crystal  symmetry  theory  heat of formation [eV atom⁻¹]  experiment
triclinic Ag12InAl11Se12S12  #1  r2SCANh  -0.84  -
Mg3Hg12FeS16  I-43m  r2SCAN+rVV10  -0.48  -
tetragonal Nb3Se2  #139  vdW-DF-cx  -0.63  -
Mg7Cd  P-6m2  r²SCAN  -0.03  -
defect zinc-blende Si3P4  -  r²SCAN  -0.14  -
tetragonal MgBeTe2  #122  HSE06+D3  -0.67  -
K3NaW2O8  C2/c  r²SCAN  -2.37  -
Gd2Al3  Fdd2  r²SCAN  -0.48  -
triclinic Sr16AgNi15O48  #1  r2SCAN+U  -1.82  -
orthorhombic V4GaC2  #63  r²SCAN  -0.53  -
B2 ScZn  Pm-3m  r2SCAN+rVV10  -0.41  formation enthalpy = -83 kJ/mol, or -0.4301 eV/atom (298 K, high-temperature direct synthesis calorimetry)
Ca2Zn2As3  C2/m  r²SCAN  -0.94  -
orthorhombic SrEr2O4  #62  r²SCAN  -3.71  -
tetragonal Ac4GeSe3  #139  r2SCAN+rVV10  -1.94  -
Fe3Co3Si2  R3m  r²SCAN  -0.38  -
hexagonal Sc3Au2Hg3  #189  r²SCAN  -0.59  -